[DFT (PBEsol)] Zn8S5Se3 in P3m1: lattice constant a = 3.859 Å, lattice constant c = 25.26 Å, density = 4.690 g/cm³, mean distance to the nearest neighbour = 2.344 Å
[MACE-MPA-0+D3(BJ) (machine-learned potential)] rutile-type ZrO2, biaxially strained by +1% in the (001) plane: volume = 13.3 Å³/atom; vs measured: unstrained ZrO2 (P21/c): volume = 11.70 Å³/atom (diffraction)
[PW91] Ti4C3 in R3m: calculated band gap = 0.00 eV
[DFT (PBEsol)] ordered Hf0.5Zr0.25Ti0.25O2 in P-42m, uniaxial [100] strain of -0.75% (remark: doubtful): mean electron effective mass = 1.98 m_e
[DFT (PBEsol)] ScIn2AlO6 in R3, +1.2% biaxial strain in the (0001) plane: volume = 11.4 Å³/atom
[DFT (PBEsol)] wurtzite LiF, biaxially strained by -1% in the (0001) plane: volume = 9.9 Å³/atom; vs measured: unstrained LiF (Fm-3m): volume = 8.17 Å³/atom (diffraction)
[MACE-MPA-0 (machine-learned potential)] HfZr3Ti2N6 in Amm2, biaxially strained by -3% in the (001) plane: energy relative to the unstrained cell = 39.72 meV/atom, mean in-plane stress, positive in tension = -20.11 GPa
[r2SCAN+rVV10] HfNi2Si2 in I4/mmm: formation energy = -0.79 eV/atom